First-principles data

Formula, Space group, System, lab value, Theory, Remark, Result
lead selenide (PbSe), -, sheet, -, HSE06@PBE, -, theoretical smallest direct gap 1.586 eV
In2BaSi2, "P4mm, #99", -, -, TPSS, doubtful: it includes the strain energy of another functional's geometry, formation energy -0.02 eV/atom
NbWS2Se2, "P-6m2, #187", -, -, GFN1-xTB (tight binding), -, density of states within about 0.2 eV of the Fermi level 0.821 states/eV per atom; shear modulus (Hill average) 12.69 GPa; Young's modulus (Hill average) 35.10 GPa; elastic constant C11 79.86 GPa; elastic constant C12 59.08 GPa; elastic constant C13 21.76 GPa
nickel monoaluminide (NiAl), "P213, #198", lattice fixed to that of PtAl, -, DFT (r2SCAN), -, mean distance to the nearest neighbour 2.523 Å; mean distance from the Ni site to its 7 nearest neighbours 2.615 Å
ordered Cd0.5Zn0.5O, "P3m1, #156", -, -, MACE-MPA-0 (machine-learned potential), -, volume 14.6 Å³/atom
MgZnO2, P3m1, -, -, SevenNet-0 (machine-learned potential), -, formation energy -2.07 eV/atom
NiPtSi2, "Pmn21, #31", uniaxial strain ε = -0.75% along [010], -, DFT (PBEsol), -, lattice constant a 3.511 Å; lattice constant b 5.300 Å; lattice constant c 5.763 Å; density 9.597 g/cm³; mean distance to the nearest neighbour 2.344 Å; shortest distance from Ni to its first shell of neighbours 2.350 Å
SnPt2, "P63/mmc, #194", at 10 GPa, -, DFT (LDA), -, theoretical band gap 0.00 eV
CuCoGeSi, "Pmc21, #26", uniaxial strain ε = -1.2% along [010], -, AM05, -, "density of states within about 0.2 eV of the Fermi level 0.300 states/eV per atom; energy relative to the unstrained cell 0.788 meV/atom; uniaxial stress, positive in tension -1.583 GPa"
Ni2CoCrB4, "Pm, #6", (001) in-plane biaxial strain of +1.5%, -, DFT (PBE), -, volume 8.2 Å³/atom
Ge2ScGaTe5, P3m1, -, -, DFT (LDA), doubtful: it includes the strain energy of another functional's geometry, formation energy -0.39 eV/atom
HgZn3SeTe3, "R3m, #160", -, -, PET-OMat-S (machine-learned potential), -, elastic constant C44 16.66 GPa
MgZnBr2I2, "Pmm2, #25", -, -, PBE+D3(BJ), -, formation energy -1.19 eV/atom
HfSi2O6, "C222, #21", -, -, DFT (PBEsol), -, density 3.587 g/cm³; mean distance to the nearest neighbour 1.657 Å; lattice constant a 5.188 Å; lattice constant b 9.853 Å; lattice constant c 5.990 Å; mean distance from the Hf site to its 4 nearest neighbours 1.935 Å
copper aluminum ditelluride (CuAlTe2), "P3m1, #156", at 6 GPa, -, LDA+U, -, volume 24.7 Å³/atom
TaNbW2S8, P1, "-3% biaxial strain in the (100) plane, other dimensions held", -, r2SCAN+D3(BJ), -, "energy relative to the unstrained cell 32.48 meV/atom; mean in-plane stress, positive in tension -9.539 GPa"
ε-molybdenum trioxide, -, -, "MoO3 (orthorhombic, Pnma): formation enthalpy -745.17 kJ/mol (298.15 K, combustion calorimetry)", DFT (LDA), -, formation energy -2.34 eV/atom
Zr2HfCN2, "C2/m, #12", (001) in-plane biaxial strain of +0.5%, -, DFT (PBEsol), -, volume 12.0 Å³/atom
lutetium fluoride (LuF3), "P-3m1, #164", -, -, PBEsol+D3(BJ), -, volume 13.6 Å³/atom
2H-Si0.5Ge0.5, -, -, -, MACE-MPA-0 (machine-learned potential), -, volume 21.9 Å³/atom
Pb2MgS2Se, "Imm2, #44", (100) in-plane biaxial strain of +1%, -, DFT (PBE), -, mean electron effective mass 0.24 m_e
forsterite (magnesium orthosilicate), "Pnma, #62", at 6 GPa, "Mg2SiO4 (Pnma) at ambient pressure: volume 10.37 Å³/atom (295 K, diffraction)", DFT (PBEsol), -, volume 9.9 Å³/atom
NiPtFe2, "Pmmm, #47", lattice fixed to that of Ru2PtNi, -, DFT (r2SCAN), -, density of states within about 0.2 eV of the Fermi level 0.644 states/eV per atom; mean Fermi velocity 4.530 10⁵ m/s; spin polarisation near the Fermi level -56.29 %; largest spin moment on one atom 3.135 μB
TiZrSr2O6, "I4/m, #87", (110) in-plane biaxial strain of -3%, -, DFT (PBEsol), -, theoretical smallest direct gap 2.806 eV
MnFeCo6, P4/mmm, -0.8% biaxial strain in the (110) plane, -, vdW-DF-cx, doubtful, density of states within about 0.2 eV of the Fermi level 1.398 states/eV per atom; spin polarisation near the Fermi level -20.59 %; largest spin moment on one atom 2.463 μB
CGeSi14, "P-42m, #111", -, -, DFT (PBEsol), -, volume 18.9 Å³/atom
lithium manganese arsenate (LiMnAsO4), "I-4, #82", -, -, mBJ, -, largest spin moment on one atom 4.610 μB
PtPdSe4, P21/c, -, -, optB88-vdW, -, volume 23.3 Å³/atom
Pd2ThSi2, "I4/mmm, #139", (001) in-plane biaxial strain of +0.8%, -, SevenNet-l3i5 (machine-learned potential), without LO-TO splitting, highest zone-center phonon frequency 404 cm-1
Fe2Mn, "C2/m, #12", uniaxial strain ε = -2.25% along [100], -, MEAM (force field), -, volume 11.9 Å³/atom
defect chalcopyrite cadmium thioaluminate, -, (110) in-plane biaxial strain of -1.2%, -, DFT (r2SCAN), -, mean electron effective mass 0.30 m_e
CsCl-type ruthenium monosilicide, "Pm-3m, #221", -, -, DFT (r2SCAN), without LO-TO splitting, highest zone-center phonon frequency 234 cm-1